First-principles data

## Li2HfO3 in C2/c
HSE06@PBE results
theoretical band gap: 6.25 eV

## Cs4Cu6Te5 in P31m
PBE results
hole mass (harmonic mean over directions): 1.757 m_e

## rhombohedral Ag<sub>6</sub>AsPS<sub>6</sub> in R3, +2.4% [0001] uniaxial strain
HSE06@PBE results
theoretical band gap: 1.93 eV

## rhombohedral CsF<sub>3</sub>Pb
PET-MAD-S 1.6 (machine-learned potential) results
volume: 22.1 Å³/atom
measured: volume = 21.84 Å³/atom (diffraction)

## rhombohedral CPbSiTe in R3m, P = 2 GPa
rVV10 results
volume: 25.7 Å³/atom

## hexagonal N<sub>3</sub>NbTa<sub>2</sub> in P6<sub>3</sub>/mmc
PBE results
volume: 11.0 Å³/atom

## tetragonal AgH<sub>4</sub>NaPd in P4/nmm
SevenNet-l3i5 (machine-learned potential) results
energy of formation: 0.02 eV/atom

## orthorhombic AlGaInN<sub>3</sub> in Imm2
PBE results
volume: 10.5 Å³/atom

## VW3CN3 in Cm
PBEsol results
energy of formation: -0.38 eV/atom

## CaF2 in Fm-3m, at 2.5 GPa
PBEsol results
remark: without LO-TO splitting
top optical phonon: 334 cm-1
measured: CaF2 (fluorite, Fm-3m) at ambient pressure: highest zone-centre phonon = 323 cm⁻¹ (single crystal, 300 K, Raman spectroscopy)

## rhombohedral AlB<sub>4</sub>P<sub>5</sub> in R3m
PET-MAD-S 1.6 (machine-learned potential) results
energy of formation: -0.37 eV/atom

## trigonal SSeZr in P3m1, +2.4% [11-20] uniaxial strain
optB88-vdW results
remark: without LO-TO splitting
top optical phonon: 300 cm-1

## tetragonal Co<sub>3</sub>Mo<sub>2</sub>Ni<sub>3</sub> in P4mm
SevenNet-0 (machine-learned potential) results
energy of formation: -0.13 eV/atom

## trigonal AsGa<sub>2</sub>InN<sub>2</sub> in P3m1, -3% equibiaxial strain in (11-20)
r2SCAN results
theoretical band gap: 0.00 eV

## galena (PbS), -1.2% [001] uniaxial strain
revPBE results
energy relative to the unstrained cell: 1.444 meV/atom
uniaxial stress, positive in tension: -1.412 GPa

## sulvanite Cu<sub>3</sub>NbS<sub>4</sub>
AM05+U results
remark: without LO-TO splitting
top optical phonon: 440 cm-1
measured: highest zone-centre phonon = 440 cm⁻¹ (infrared reflectivity)

## tetragonal Ag<sub>2</sub>AlLi in P4/mmm, ε<sub>biax</sub> = +1.5% in the (001) plane, all other strains zero
PBE+SOC results
density of states within about 0.2 eV of the Fermi level: 0.261 states/eV per atom
mean Fermi velocity: 11.86 10⁵ m/s

## tetragonal NbO<sub>6</sub>Sr<sub>2</sub>Zr in P4/mmm
MACE-MPA-0 (machine-learned potential) results
energy of formation: -3.11 eV/atom

## trigonal AsCa<sub>2</sub>Cl in P3m1, +1.5% equibiaxial strain in (0001)
PBEsol results
theoretical smallest direct gap: 1.786 eV

## tetragonal AlN<sub>2</sub>Sc in P4/mmm
GW (G0W0@PBE) results
theoretical band gap: 1.82 eV

## ZB AsIn, ε<sub>biax</sub> = +2.25% in the (110) plane, all other strains zero
SevenNet-l3i5 (machine-learned potential) results
remark: without LO-TO splitting
top optical phonon: 192 cm-1
measured: unstrained AsIn (F-43m): highest zone-centre phonon = 215 cm⁻¹ (polycrystal, far-infrared reflectivity)

## W2SeTe3 in P3m1
rev-vdW-DF2 results
bulk modulus: 42 GPa

## Br<sub>2</sub>Fe, isolated sheet
LDA results
work function: 5.43 eV

## La4N3F3 in P2/m, -3% biaxial strain in the (001) plane
PET-MAD-S 1.6 (machine-learned potential) results
energy relative to the unstrained cell: 12.93 meV/atom
mean in-plane stress, positive in tension: -3.923 GPa